Computed values

Crystal & Space group & System & Method & Remark & Mean atomic volume [Å³/atom] & measured \\
\hline
iron monostannide (FeSn) & C2/m, monoclinic & AFM, alternating (010) planes & DFT-PBEsol & - & 17 & FeSn (P6/mmm): volume = 18.15 Å³/atom (diffraction) \\
rock-salt barium sulfide & - & +1.6% (111) biaxial strain & DFT-PBEsol & - & 32 & unstrained BaS (Fm-3m): volume = 32.58 Å³/atom (diffraction) \\
TaAgCu$_4$ & F$\bar{4}$3m, cubic & - & SCAN+rVV10 & - & 13 & - \\
A-type promethium oxide & - & - & DFT-r2SCAN & - & 15 & - \\
Pt$_8$Zr & I4/mmm, tetragonal & - & MACE-MPA-0 (machine-learned potential) & - & 16 & - \\
Ag2HgSnS2Se2 & Fmm2 & - & DFT-r2SCAN & - & 26 & - \\
C$_6$H$_6$N$_2$O$_2$ & Pna2$_1$, orthorhombic & at p = 2 GPa & r²SCAN+D3(BJ) & - & 8 & C6H6N2O2 (Pna21) at ambient pressure: volume = 9.22 Å³/atom (100 K, diffraction) \\
YGe$_3$ & Cmcm, orthorhombic & - & r²SCAN+D3(BJ)-ATM & - & 20 & - \\
barium vanadium sulfide (BaVS$_3$) & Pm$\bar{3}$m, cubic & at p = 4 GPa & DFT-r2SCAN & doubtful & 20 & BaVS3 (P63/mmc) at ambient pressure: volume = 22.06 Å³/atom (diffraction) \\
Hg2SnGeSb3P & P1 & - & DFT-PBEsol & - & 30 & - \\
HgZn$_4$S$_2$Te$_3$ & Cm, monoclinic & -1.5% (001) biaxial strain & CHGNet 0.3.0+D3(BJ) (machine-learned potential) & - & 26 & - \\
CdSnCl$_6$ & R$\bar{3}$, rhombohedral & - & DFT-r2SCAN & - & 25 & - \\